DFT results

[SCAN] BInPSb in Pmm2: density of states N(E) averaged over approximately EF ± 0.2 eV = 0.424 states/eV per atom, mean carrier speed at the Fermi energy = 7.057 10⁵ m/s
[DFT (PBE)] Ni3O6S in R3, AFM, alternating (10-10) planes: mass density = 5.260 g/cm3, mean distance to the closest neighbouring atom = 1.807 Å
[PET-OMat-S (machine-learned potential)] AlAsPTl in Cc: E_form = -0.2 eV atom⁻¹
[DFT (PBEsol)] ordered Si0.5Sn0.5 in P63mc: elastic stiffness coefficient c44 = 30.55 GPa, VRH Poisson's ratio = 0.243, Vickers hardness (empirical model) = 5.795 GPa, isotropic aggregate VP = 4.992 km s⁻¹, transverse wave speed cT in a polycrystalline solid = 2.909 km s⁻¹, Debye temperature derived from elastic moduli = 320.7 K
[GFN1-xTB (tight binding)] Al3As2P in Imm2, +2% uniaxial deformation along [100], cell otherwise fixed: strain energy = 3.061 meV per atom, uniaxial stress (tension positive) = 2.220 GPa
[SevenNet-l3i5 (machine-learned potential)] SiGe in P3m1: volume = 22 Å³ per atom
[DFT (PBE)] Ta5Al2C3 in R-3m, at 4 GPa: density of states N(E) averaged over approximately EF ± 0.2 eV = 0.187 states/eV per atom
[optB88-vdW] HfTe5 in Cmcm (remark: doubtful: it includes the strain energy of another functional's geometry): E_form = -0.4 eV atom⁻¹
[DFT (PBEsol)] GaTe, nanosheet, same cell size and shape as GaSe: electron affinity = 3.7 eV
[DFT-LDA] ordered Sn0.5Si0.5C in R3m: volume = 13 Å³ per atom
[DFT (PBEsol)] VW3 in Cmmm: volume = 15 Å³ per atom
[DFT (PBEsol)] cubic OSZr: hole effective mass (harmonic mean over directions) = 0.629 mₑ, modulus of rigidity (Hill average) = 54.61 GPa, VRH Young's modulus = 145.4 GPa, elastic stiffness coefficient c11 = 211.2 GPa, elastic stiffness coefficient c12 = 110.2 GPa
[DFT (PBEsol)] Fe3Sn in Fm-3m: elastic stiffness coefficient c12 = 160.7 GPa, elastic stiffness coefficient c44 = 110.3 GPa, largest local spin magnetic moment μ_spin = 2.554 Bohr magnetons, VRH Poisson's ratio = 0.368; vs observed: Fe3Sn (P63/mmc): ordered moment = 2.27 μB (single crystal, for Fe, 2 K, SQUID saturation magnetisation per Fe)
[Stillinger-Weber (force field)] ordered Hg0.5Zn0.5S in P3m1: lowest zone-centre optic mode frequency (negative when imaginary) = 74.49 cm⁻¹
[DFT (PBEsol)] GdZnPO in R-3m, +0.5% uniaxial strain along [1-100]: largest local spin magnetic moment μ_spin = 6.763 Bohr magnetons, strain energy = 0.182 meV per atom, uniaxial stress (tension positive) = 0.800 GPa
[DFT-LDA] Ni3AgCu2Bi2 in Pmm2: density of states N(E) averaged over approximately EF ± 0.2 eV = 0.624 states/eV per atom
[DFT (PBE)] M'-O4TaY in P2/c, biaxially strained by +2% in the (010) plane, cell otherwise fixed: mean distance to the closest neighbouring atom = 2.006 Å, minimum first-shell coordination distance d_min of Y = 2.328 Å, longest Y–neighbour distance in the first coordination sphere = 2.666 Å
[rev-vdW-DF2] ordered MoS1.25Se0.25Te0.5 in Cm: minimum first-shell coordination distance d_min of Mo = 2.391 Å, longest Mo–neighbour distance in the first coordination sphere = 2.721 Å
[r2SCAN meta-GGA] CaGeCO in P3m1: volume = 17 Å³ per atom
[DFT (PBEsol)] zinc-blende SeZn in F-43m: volume = 22 Å³ per atom; vs observed: volume = 22.55 Å³/atom (diffraction)
[HSE06 hybrid DFT] ordered HfSn0.5Ge0.5O4 in Immm: calculated lowest direct bandgap = 3.461 eV
[DFT-LDA] ordered Cs0.5Li0.5CuCl3 in I-4m2, at 1.5 gigapascals: density of states N(E) averaged over approximately EF ± 0.2 eV = 0.255 states/eV per atom
[rigid-ion Morse (force field)] MgZn2O3 in P3m1, P3m1 order with 33% unlike pairs: volume = 12 Å³ per atom
[PBE+D3(BJ)] AlCl3 in C2/m, +1.5% (001) biaxial strain: length of lattice vector a = 6.033 Å, b lattice parameter = 10.44 Å, c lattice constant = 6.178 Å, mass density = 2.399 g/cm3, mean distance to the closest neighbouring atom = 2.343 Å, minimum first-shell coordination distance d_min of Cl = 2.343 Å; vs observed: AlCl3 (C2/m): a = 5.914, b = 10.234, c = 6.148 Å (diffraction structure refinement, on the paper's own axes); unstrained AlCl3 (C2/m): density = 2.44 g/cm³ (given as relative density)